We ran DFT (PBE) on Pb2RuSnO6 (space group P4/mmm) (remark: doubtful: it includes the strain energy of another functional's geometry) and found that its formation energy per atom is -1.1 eV atom⁻¹.
We ran DFT (PBEsol) on an ultrathin sheet of SnS2 (stannic sulfide) (remark: without LO-TO splitting) and found that its highest Γ-point phonon frequency is 358 cm-1.
We ran DFT (PBEsol) on an ultrathin sheet of zirconium platinum selenide ZrPtSe4 and found that its electron affinity is 4.9 eV.
When IrCoAl2 intermetallic (space group P4/mmm, #123) (+1.2% uniaxial deformation along [001]) is calculated with DFT (PBE), the density of states within about 0.2 eV of the Fermi energy is 0.314 states/eV per atom, the spin polarization ratio near the Fermi energy is 31.18 % and the maximum atom-resolved spin moment is 0.299 Bohr magnetons.
We ran DFT (PBEsol) on a sheet of SnSb2Te4 and found that its VBM depth below vacuum is 4.8 eV.
When an ultrathin sheet of MoS2 (moly disulfide) is calculated with WC, the electron affinity is 4.2 eV.
We ran DFT (r2SCAN) on ScAlB2N4 (space group P1, #1) (56% unlike-species pairs, P1 ordering) (remark: doubtful: it includes the strain energy of another functional's geometry) and found that its ΔE relative to the Pm configuration is -301.6 meV per atom.
When ScBN2 (space group P3m1, #156) is calculated with DFT (PBE), the orientationally averaged effective hole mass (harmonic average) is 1.136 m_0.
We ran PET-OMat-S (machine-learned potential) on Cd2SbBr (space group P3m1, #156) and found that its isotropic shear modulus μ (Hill approximation) is 3.89 GPa, its E_Hill is 10.95 GPa, its elastic stiffness constant C11 is 36.98 GPa, its elastic stiffness constant C12 is 32.39 GPa, its elastic stiffness constant C13 is 7.93 GPa and its elastic stiffness constant C33 is 22.62 GPa.
We ran revPBE+D3(BJ) on wurtzite gallium mononitride and found that its minimum optical phonon frequency ω_min at the Γ point (imaginary modes negative) is 169.1 cm-1.
We ran PET-OMat-S (machine-learned potential) on NbAs (space group I41md) (on the lattice of NbP) and found that its elastic stiffness constant C44 is 101.0 GPa, its Poisson's ratio (Voigt–Reuss–Hill average) is 0.320, its polycrystalline P-wave velocity is 6.719 km/s, its polycrystalline transverse sound velocity is 3.460 km/s and its elastic Debye temperature θD is 456.3 K. Experimentally, unstrained NbAs (Weyl semimetal phase, I41md) has a Debye temperature of 450 K (single crystal, calorimetric, thermal relaxation calorimetry).
When the lithium cobalt silver oxide Li3Co3AgO6 (space group P1, #1) is calculated with DFT (r2SCAN), the maximum atom-resolved spin moment is 1.730 Bohr magnetons.
We ran DFT (PBEsol) on SrPtSb (space group P-6m2) and found that its minimum optical phonon frequency ω_min at the Γ point (imaginary modes negative) is 74.72 cm-1.
When Ge8SSe7 (space group Cm, #8) ((001) in-plane biaxial strain of +1.6%) is calculated with rev-vdW-DF2, the effective mass of electrons is 0.27 m_0.
We ran rSCAN on Pb4Se3S (space group Pm-3m, #221) and found that its volume per atom is 29 Å3/atom.
When Sn4S2SeTe (space group C2/m) (+0.5% biaxial strain in the (100) plane) is calculated with optB88-vdW, the volume per atom is 28 Å3/atom.
We ran PBE+U on the rubidium nickel lead oxide RbNiPbO4 (space group Pnma, #62) and found that its net magnetic moment μ is 0.0 μB per atom.
When the hafnium titanium zirconium oxide HfTiZr2O8 (space group I-42m, #121) ((001) in-plane biaxial strain of +0.75%) is calculated with B3LYP, the computed electronic band gap is 5.3 eV.
We ran DFT (r2SCAN) on CsCl-type caesium bromide and found that its volume per atom is 40 Å3/atom.
We ran DFT (PBE) on ζ-FeZn13 (biaxially strained by +2% in the (001) plane, cell otherwise fixed) (remark: doubtful) and found that its energy relative to the unstrained structure is 5.918 meV per atom.
When C16 Al2Cu is calculated with DFT (PBE), the density of states within about 0.4 eV of the Fermi energy is 0.342 states/eV per atom, the ħω_p (directional average) is 8.871 eV, the bare in-plane plasma frequency ωp,ab is 8.693 eV, the Drude ħω_p (c-axis component) is 9.217 eV, the ρ × λ (directional average) is 7.435 10⁻¹⁶ Ω m² and the ab-plane ρ × λ is 7.876 10⁻¹⁶ Ω m².
When the magnesium cadmium zinc oxide MgCd3Zn3O7 (space group Cm, #8) (-1.6% uniaxial deformation along [001]) is calculated with DFT (PBE), the effective mass of electrons is 0.09 m_0.
We ran revPBE on EuB6 (europium hexaboride) (space group Pm-3m, #221) (remark: doubtful) and found that its density of states within about 0.2 eV of the Fermi energy is 0.332 states/eV per atom and its spin polarization ratio near the Fermi energy is 85.10 %.
When Fe2CoNi intermetallic (space group Pmmm, #47) (biaxially strained by +3% in the (100) plane, cell otherwise fixed) is calculated with DFT (PBE), the density of states within about 0.2 eV of the Fermi energy is 0.996 states/eV per atom, the mean Fermi speed is 2.946 10⁵ m/s, the spin polarization ratio near the Fermi energy is -63.64 % and the maximum atom-resolved spin moment is 2.647 Bohr magnetons.